Formula	Space group	Case	Functional	Remark	Result	measured
fluorite-type scandium(II) hydride	-	-	r2SCAN meta-GGA	-	mean atomic volume 9.1 Å³ per atom	volume 9.12 Å³/atom (diffraction)
In2GaAl4As7	Imm2	-	DFT (PBE)	-	hole effective mass m_h* harmonically averaged over directions 0.298 m_0	-
Zr3GeO8	Pmmm	+3% uniaxial strain along [010]	r2SCAN meta-GGA	-	maximum first-shell bond length around zirconium 2.177 Å; ⟨ε_⊥⟩ -0.439 %	-
zirconium(IV) oxide (ZrO2)	Pca21	(100) plane strained biaxially by -3.6%	DFT (PBE)	-	maximum first-shell bond length around zirconium 2.238 Å; out-of-plane strain normal to (100) 2.381 %	-
3C-carborundum	-	+1.5% [110] uniaxial strain, lateral dimensions fixed	DFT (PBE)	-	hole effective mass m_h* harmonically averaged over directions 0.486 m_0; elastic strain energy 3.110 meV/atom; uniaxial stress σ (positive in tension) 7.101 GPa	unstrained SiC (3C, F-43m): hole mass 0.45 m_e
GaAl2AsSb2	P3m1	-	SevenNet-0 (machine-learned potential)	-	heat of formation -0.26 eV/atom	-
scandium orthoarsenate (ScAsO4)	I-4	-	MACE-MPA-0 (machine-learned potential)	-	heat of formation -2.35 eV/atom	-
cubic SrVO3	-	pressure: 12 GPa	SevenNet-l3i5 (machine-learned potential)	-	mean atomic volume 11.1 Å³ per atom	SrVO3 (Pm-3m) at ambient pressure: volume 11.32 Å³/atom (diffraction)
Ga2AlAsSb2	Imm2	(001) plane strained biaxially by -2%	MS2	-	elastic strain energy 7.514 meV/atom; ⟨σ_∥⟩ (tension positive) -2.474 GPa	-
CoWP	Pnma	ε_[010] = +0.5%, uniaxial	r2SCAN meta-GGA	-	calculated E_gap 0.00 eV	-
Co5Ge2Si3	C2/m	(001) plane strained biaxially by +0.75%	DFT (PBEsol)	-	net spin moment 0.18 μ_B/atom	-
Ba2PbSnO6	P4/mmm	(001) plane strained biaxially by +1%, remaining dimensions unchanged	DFT (PBEsol)	doubtful	N(E) within ~0.2 eV of E_F 0.058 states/eV per atom	-
Mn5S8	C2/m	-	DFT (PBEsol)	-	crystal density 4.659 g/cm^3; average nearest-neighbor distance 2.238 Å; a-axis lattice constant 10.21 Å; b-axis length 6.595 Å; lattice parameter c 5.626 Å; conventional unit-cell parameter β 91.03 degrees	-
KLaHf2O6	P4/mmm	-	DFT (PBE)	-	heat of formation -3.32 eV/atom	-
TaZr2NbO8	P-4m2	pressure: 7.5 GPa	DFT (PBEsol)	-	mean atomic volume 10.3 Å³ per atom	-
Fe5NiO8	R-3m	+1% biaxial strain in the (0001) plane, other dimensions held	DFT (PBE)	not the ground state	average nearest-neighbor distance 1.973 Å; minimum first-shell distance around Fe 1.932 Å; maximum first-shell bond length around iron 2.079 Å	-